{"formula": "B3AlN4", "sg": "Cm", "xc": "HSE06", "calculated band gap [eV]": 2.87}
{"formula": "RbLiWO4", "sg": "I-4", "xc": "HSE06", "calculated band gap [eV]": 6.39}
{"formula": "Sn3GeS6Se2", "sg": "P3m1", "xc": "HSE06", "calculated band gap [eV]": 0.89}
{"formula": "ordered Ba0.5Ca0.5N6", "sg": "Pm", "xc": "HSE06", "calculated band gap [eV]": 5.03}
{"formula": "NbRhGe", "sg": "F-43m", "xc": "MS0", "calculated band gap [eV]": 0.89}
{"formula": "ScInAlN3", "sg": "P3m1", "case": "-2.25% uniaxial strain along [1-100]", "xc": "HSE12", "calculated band gap [eV]": 3.18}
{"formula": "Cu2Ti", "sg": "Cmcm", "xc": "HSE06", "calculated band gap [eV]": 0.00}
{"formula": "Ba2LaRuO6", "sg": "R-3", "case": "+2% uniaxial strain along [11-20]", "xc": "HSE06", "remark": "not the ground state", "calculated band gap [eV]": 2.19}
{"formula": "ZnCdSSe", "sg": "Cm", "case": "+1% biaxial strain in the (001) plane", "xc": "HISS", "calculated band gap [eV]": 2.55, "measured": "Cd0.5Zn0.5S0.5Se0.5 (wurtzite, P63mc): band gap = 2.43 eV (film, 300 K, optical transmission)"}
{"formula": "BaMgS2O8", "sg": "R-3", "case": "-1.2% biaxial strain in the (10-10) plane", "xc": "HSE06", "calculated band gap [eV]": 8.24}
{"formula": "KAg2Cl3", "sg": "Immm", "xc": "LDA", "calculated band gap [eV]": 1.01}
{"formula": "Mg2Mn3O8", "sg": "P63mc", "xc": "HSE06", "calculated band gap [eV]": 3.25}
{"formula": "MgCdSi2Sb2P2", "sg": "C2", "xc": "HISS+SOC", "calculated band gap [eV]": 1.36}
{"formula": "BaSiTe3", "sg": "P-1", "xc": "HSE06", "calculated band gap [eV]": 1.80}
{"formula": "Ba2SrNb2O8", "sg": "R-3m", "xc": "DD-RSH-CAM", "calculated band gap [eV]": 7.53}
{"formula": "MgCO3", "sg": "P321", "case": "+2% uniaxial strain along [0001]", "xc": "B1WC", "calculated band gap [eV]": 6.53}
{"formula": "CaTl2GeSe4", "sg": "I-42m", "xc": "BEEF-vdW", "calculated band gap [eV]": 1.03}
{"formula": "SrAl2C2", "sg": "P-3m1", "case": "-0.5% biaxial strain in the (0001) plane", "xc": "M06", "calculated band gap [eV]": 1.92}
{"formula": "InGaNSb", "sg": "Pm", "xc": "HISS", "calculated band gap [eV]": 0.00}
{"formula": "Ru2CuAl3", "sg": "P4/mmm", "xc": "rSCAN", "calculated band gap [eV]": 0.00}
{"formula": "V2O5 (vanadium pentoxide)", "sg": "P-1", "xc": "HISS", "remark": "doubtful: it relaxed to a cell whose proportions differ from the given one's by over 8%", "calculated band gap [eV]": 4.37, "measured": "V2O5 (Pmmn): band gap = 2.23 eV"}
{"formula": "RuTeF", "sg": "P3m1", "xc": "LDA (VWN)", "calculated band gap [eV]": 0.00}
{"formula": "SiPtO4", "sg": "I41md", "xc": "DD-r2SCANH", "calculated band gap [eV]": 3.45}
{"formula": "CaCuPtSi2", "sg": "I-4m2", "case": "+2.4% biaxial strain in the (001) plane", "xc": "vdW-DF3-opt1", "calculated band gap [eV]": 0.00}
{"formula": "NaBr (sodium bromide)", "sg": "P42/mnm", "xc": "PBEsol", "calculated band gap [eV]": 4.15, "measured": "NaBr (NaCl structure, Fm-3m): band gap = 7.5 eV (approximate value)"}
{"formula": "Ni2Ge (dinickel germanide)", "sg": "P63/mmc", "case": "-1% biaxial strain in the (0001) plane", "xc": "HSE06", "calculated band gap [eV]": 0.00}
{"formula": "CdPb2S3", "sg": "Immm", "case": "+0.8% biaxial strain in the (001) plane", "xc": "SCAN", "calculated band gap [eV]": 0.84}
{"formula": "cubic cadmium peroxide", "sg": "Pa-3", "xc": "r2SCAN50", "calculated band gap [eV]": 6.67}
{"formula": "TaWSiC3", "sg": "P3m1", "xc": "r²SCAN", "calculated band gap [eV]": 0.00}
{"formula": "Ga3TeSe2", "sg": "Cm", "case": "+1% biaxial strain in the (001) plane, other dimensions held", "xc": "rVV10", "remark": "doubtful: the gap is so narrow that the bands may be crossed or inverted", "calculated band gap [eV]": 0.14}
{"formula": "Li2SrI4", "sg": "C2/m", "case": "on the lattice of Li2CaI4", "xc": "GW (G0W0 from r2SCAN)", "calculated band gap [eV]": 6.31}
{"formula": "Ra4BiP3H4", "sg": "R3m", "xc": "DD-PBE0", "calculated band gap [eV]": 1.45}